Calculated properties

## Sr2F5 in Ibam
HSE06 hybrid DFT results
calculated band gap: 0.00 eV

## CaSn(BO3)2 in R-3
HSE06 hybrid DFT results
lattice thermal conductivity along a at 300 K by the Boltzmann equation in HSE06: 12.66 W/(m K)
lattice thermal conductivity along b at 300 K by the Boltzmann equation in HSE06: 12.66 W/(m K)
lattice thermal conductivity along c at 300 K by the Boltzmann equation in HSE06: 7.21 W/(m K)
free path beyond which half of the heat is carried at 300 K by the Boltzmann equation in HSE06: 51.3 nm
mean lattice thermal conductivity with one isotope of each element at 300 K by the Boltzmann equation in HSE06: 11.15 W/(m K)
share of the heat-carrying phonons' scattering that is by four-phonon collisions at 300 K by the Boltzmann equation in HSE06: 4.0 %

## MgS in F-43m
Boltzmann equation in r2SCAN results
share of the lattice thermal conductivity that is tunnelling between modes in r2SCAN at 300 K: 0.41 %
ratio of the best direction's lattice thermal conductivity to the worst's at 300 K by the Boltzmann equation in r2SCAN: 1.00
lattice thermal conductivity in its worst direction at 300 K by the Boltzmann equation in r2SCAN: 43.29 W/(m K)
mean width of the phonons, as a share of their frequency, in r2SCAN at 300 K: 0.6 %
mean lattice thermal conductivity at 300 K by the Boltzmann equation in r2SCAN: 43.29 W/(m K)

## ordered Mg$_{0.8}$Hg$_{0.2}$S in R3m, temperature: 300, mass of: Hg, mass: 112.4
Boltzmann equation in the hybrid HSE06, with Hg's mass set to 112.4 results
share of the lattice thermal conductivity that is tunnelling between modes at 300 K by the Boltzmann equation in HSE06, with one element's mass changed: 2.07 %
share of the heat-carrying phonons' scattering that is by four-phonon collisions at 300 K by the Boltzmann equation in HSE06, with one element's mass changed: 19.0 %
free path beyond which half of the heat is carried at 300 K by the Boltzmann equation in HSE06, with one element's mass changed: 26.1 nm
lattice thermal conductivity along a at 300 K by the Boltzmann equation in HSE06, with one element's mass changed: 11.44 W/(m K)
lattice thermal conductivity along b at 300 K by the Boltzmann equation in HSE06, with one element's mass changed: 11.44 W/(m K)
lattice thermal conductivity along c at 300 K by the Boltzmann equation in HSE06, with one element's mass changed: 2.52 W/(m K)

## AgCuHgSiS$_4$ in I$\bar{4}$
r2SCAN meta-GGA results
lattice thermal conductivity along a at 300 K by the Boltzmann equation in r2SCAN: 0.91 W/(m K)
lattice thermal conductivity along b at 300 K by the Boltzmann equation in r2SCAN: 0.91 W/(m K)
lattice thermal conductivity along c at 300 K by the Boltzmann equation in r2SCAN: 0.52 W/(m K)
free path beyond which half of the heat is carried at 300 K by the Boltzmann equation in r2SCAN: 17.2 nm
mean lattice thermal conductivity with one isotope of each element at 300 K by the Boltzmann equation in r2SCAN: 0.78 W/(m K)
share of the heat-carrying phonons' scattering that is by four-phonon collisions at 300 K by the Boltzmann equation in r2SCAN: 29.5 %

## SrZn$_2$P$_2$ in P$\bar{3}$m1
G0W0 from r2SCAN (with r2SCAN's spin-orbit coupling added) results
calculated least direct gap by G0W0 with spin-orbit coupling: 1.90 eV
calculated excess of the least direct gap over the band gap by G0W0 with spin-orbit coupling: 0.25 eV

## ordered Cd$_{0.75}$Zn$_{0.25}$Te in I$\bar{4}$2m
r2SCAN with independent particles and HSE06's gap, at long wavelengths results
long-wave birefringence by independent particles: 0.003
long-wave refractive index by independent particles: 2.68

## SrGa$_4$ in I4/mmm
r2SCAN meta-GGA results
volume: 21.0 Å³ per atom
measured: volume 21.19 Å³/atom (diffraction)

## Cu$_2$GaBS$_4$ in I$\bar{4}$2m
r2SCAN meta-GGA results
shear modulus: 49 GPa
Young's modulus: 127 GPa

## GaGeO$_2$ in R3m
r2SCAN meta-GGA results
net moment: 0.00 μB per atom

## Sb$_2$SiTe$_4$ in R$\bar{3}$m
HSE06 with spin-orbit coupling results
inversion energy by HSE06 (negative if inverted): -0.11 eV
band gap by HSE06 with spin-orbit coupling: 0.00 eV
topological band gap by HSE06: 0.00 eV

## In$_2$TeO$_6$ in P4$_2$/mnm
Boltzmann equation in r2SCAN results
share of the lattice thermal conductivity that is tunnelling between modes at 300 K by the Boltzmann equation in r2SCAN: 1.98 %
ratio of the lattice thermal conductivity in r2SCAN at 300 K in the best direction to that in the worst: 1.06
lattice thermal conductivity in r2SCAN at 300 K in the worst direction: 19.31 W/(m K)
mean width of the phonons, as a share of their frequency, in r2SCAN at 300 K: 1.1 %
mean lattice thermal conductivity at 300 K by the Boltzmann equation in r2SCAN: 19.71 W/(m K)

## Ba2Ge3 in Cmcm
r2SCAN meta-GGA results
density: 5.44 g/cm³
energy above competing phases: 64 meV/atom
cohesive energy: 3.75 eV/atom
states at Fermi level: 0.56 per eV per atom

## ZrFe3Si2 in C2/m
r2SCAN+DMFT at 600 K with a fixed double counting results
resistivity's change with a tenth of the assumed scattering rate: 11 %
paramagnet's electronic thermal conductivity at 600 K by DMFT: 8.4 W/(m K)

## antifluorite Na2S in Fm-3m
r2SCAN+rVV10 results
volume: 22.7 Å³ per atom
measured: volume 23.39 Å³/atom (diffraction)

## Ta$_2$Mo in I4/mmm
r2SCAN meta-GGA results
density: 14.81 g/cm³
energy above competing phases: -2 meV/atom
cohesive energy: 7.34 eV/atom
states at Fermi level: 0.92 per eV per atom

## Sr$_3$Mg$_7$Ga$_4$ in C2/m, (20$\bar{1}$) facet
r2SCAN meta-GGA results
surface energy: 0.75 J/m²

## Hg$_8$Bi in P$\bar{1}$
r2SCAN+rVV10 results
density: 12.67 g/cm³
cohesive energy: 0.92 eV/atom
states at Fermi level: 0.32 per eV per atom

## Ag2MgSnS4 in P-42m
r2SCAN+rVV10 results
bulk modulus: 60 GPa

## PbZr2O6 in P-31m
r2SCAN meta-GGA results
volume: 13.1 Å³ per atom

## MnFeGa in Pnma
r2SCAN+DMFT at 600 K with a fixed double counting results
daylight transmittance of a metal's 10 nm film by DMFT: 24 %
paramagnet's gap in DMFT's optics: 0.0 eV
weight of the conductivity under 0.5 eV by DMFT, as a share of the bands': 62 %
absorption coefficient at 5000 nm by DMFT: 23.2 per μm
reflectance at 5000 nm by DMFT: 81 %
solar absorptance of a flat surface by DMFT: 42.4 %

## Zr2Al3 in Fdd2
r2SCAN meta-GGA results
width of the hyperbolic range of photon energy: 0.00 eV
chroma C*: 2
lightness L*: 76
redness a*: 2
yellowness b*: 1
least plasma energy over polarisations: 2.50 eV

## DyTl$_7$ in Fm$\bar{3}$m
r2SCAN meta-GGA results
energy of formation: -0.12 eV per atom

## Ti3Mn2In in P4/mmm
r2SCAN meta-GGA results
width of the hyperbolic range of photon energy: 0.05 eV
chroma C*: 2
lightness L*: 82
redness a*: -1
yellowness b*: -1
least plasma energy over polarisations: 1.28 eV

## FeNiAs in Pm
r2SCAN meta-GGA results
spin polarisation of the current, negative for the minority spin: 0.00 %
lowest plasma frequency of any direction: 0.88 eV
highest plasma frequency of any direction: 1.12 eV
resistivity times mean free path: 75.4 10⁻¹⁶ Ω m²
resistivity times mean free path, along the best axis: 64.7 10⁻¹⁶ Ω m²
resistivity times mean free path, along the worst axis: 89.1 10⁻¹⁶ Ω m²

## chalcopyrite CdSnP2 in I-42d
r2SCAN+rVV10 results
volume: 25.2 Å³ per atom

## ordered Mg$_{0.2}$Cd$_{0.8}$S in I$\bar{4}$
r2SCAN+rVV10 results
density: 4.31 g/cm³
energy above competing phases: 13 meV/atom
cohesive energy: 3.20 eV/atom

## heazlewoodite (Ni$_3$S$_2$)
r2SCAN meta-GGA results
product of λ and the phonons' mean square energy in r2SCAN, with any correction for spin-orbit coupling: 154 meV²
logarithmic mean energy of the phonons that couple in r2SCAN, with any correction for spin-orbit coupling: 25.8 meV

## Sr$_2$CoAl$_8$ in P4/mmm
r2SCAN meta-GGA results
net moment: 0.00 μB per atom

## ZrSnSe4 in Imm2
r2SCAN+rVV10 results
shear modulus: 15 GPa
Young's modulus: 38 GPa

## Sc2Si2O7 in P21/m
r2SCAN meta-GGA results
shear modulus: 78 GPa
Young's modulus: 195 GPa
measured: Sc2Si2O7 (beta (type C), C2/m): Young's modulus 229 GPa (ceramic, 300 K, nanoindentation)

## Cr$_8$O$_{21}$ in P1
r2SCAN meta-GGA results
lowest optical vibration at Γ: 32 cm⁻¹